DFT results

At the rev-vdW-DF2 level, MoTaSTe3 [P3m1] (uniaxial strain ε = -2.4% along [1-100]) shows a lattice constant a of 3.453 Å, a lattice constant c of 13.66 Å, a density of 8.019 g/cm³, a mean distance to the nearest neighbour of 2.640 Å, a shortest distance from S to its first shell of neighbours of 2.457 Å and a longest distance from S to its first shell of neighbours of 2.485 Å. Experimentally, unstrained WS2 (hexagonal, P63/mmc) has a = 3.155, c = 12.35 Å and a density of 7.6 g/cm³ (298 K). According to PBE+D3(BJ), WS2 (tungsten disulfide) [P63/mmc] ((0001) biaxial strain, ε = -2.4%) has a lattice constant a of 3.078 Å, a lattice constant c of 12.23 Å, a density of 8.208 g/cm³, a mean distance to the nearest neighbour of 2.393 Å, a shortest distance from W to its first shell of neighbours of 2.393 Å and a longest distance from W to its first shell of neighbours of 2.393 Å. In the lab, BiPbO2Cl (Cmcm) shows a = 5.627, b = 12.425, c = 5.575 Å (diffraction, on the paper's own axes). In the lab, unstrained BiPbO2Cl (perite, Cmcm) shows a density of 8.16 g/cm³. At the DFT-PBEsol level, BiPbO2Cl [Cmcm] ((100) biaxial strain, ε = -1%) shows a lattice constant a of 5.640 Å, a lattice constant b of 12.12 Å, a lattice constant c of 5.513 Å, a density of 8.523 g/cm³, a mean distance to the nearest neighbour of 2.463 Å and a shortest distance from Cl to its first shell of neighbours of 3.219 Å. According to DFT-PBE, NiCo3Si8 [Pmmm] (uniaxial strain ε = +2% along [001]) has a lattice constant a of 3.797 Å, a lattice constant b of 5.310 Å, a lattice constant c of 7.729 Å, a density of 4.904 g/cm³, a mean distance to the nearest neighbour of 2.320 Å and a shortest distance from Co to its first shell of neighbours of 2.317 Å.